First-principles data

Compound & Space group & System & measured & Theory & Remark & Result \\
\hline
Sr4OSe3 & R-3m & - & - & r2SCAN & - & lowest zone-center optical phonon frequency (negative if imaginary) 57.16 cm^-1; long-wavelength refractive index n$_∞$ averaged over polarisation directions 2.146; signed birefringence (n$_ε$ − n$_ω$) 0.005 \\
titanium digermanide & I4/mmm, #139 & - & - & LDA & without LO-TO splitting & highest Γ-point phonon frequency 204 cm^-1 \\
MgZnGa & P63/mmc & - & - & vdW-DF3-opt1 & - & computed bandgap 0.0 eV \\
CaY2Ru & P4/mmm & - & - & PBEsol & - & volume per atom 27 Å³ per atom \\
elpasolite Cs$_2$NaInF$_6$ & - & - & volume = 17.65 Å³/atom (diffraction) & revPBE0 & - & volume per atom 19 Å³ per atom \\
MgVO$_3$ & Cmcm, #63 & -1% uniaxial strain along [001] & - & HISS & - & net magnetization 0.2 Bohr magnetons per atom \\
TaTiN$_2$ & Cmc2$_1$, #36 & on the lattice of TaWN2 & - & r2SCAN & - & density of states within about 0.2 eV of the Fermi energy 0.641 states/eV per atom \\
BSi2P & I-42d & at 4 GPa & - & HSE06 & - & computed direct gap E$_g$,dir 0.968 eV \\
1T-silicon ditelluride & - & -1% uniaxial strain along [11-20] & - & BEEF-vdW & without LO-TO splitting & highest Γ-point phonon frequency 297 cm^-1 \\
rubidium bromide & P6$_3$/mmc, #194 & - & RbBr (fcc, Fm-3m): refractive index = 1.5528 (at 589 nm); RbBr (rock-salt, Fm-3m): electronic permittivity = 2.33 (square of optical refractive index) & PBEsol & - & one-third of the trace of the high-frequency dielectric tensor 2.596; long-wavelength refractive index n$_∞$ averaged over polarisation directions 1.611; signed birefringence (n$_ε$ − n$_ω$) 0.036 \\
Sr$_2$Hf$_3$O$_8$ & C2/m, #12 & at 1.5 GPa & - & r2SCAN & - & static ε$_r$ 14 \\
ordered In$_{0.5}$Al$_{0.5}$N & P3m1, #156 & at 4 GPa & In0.5Al0.5N (alloy, wurtzite, P63mc): optical gap = 2.56 eV (film, sputtered on sapphire, degenerate n-type 10^20-10^21 cm-3, Burstein-Moss shifted) & MN15 & - & computed bandgap 3.8 eV \\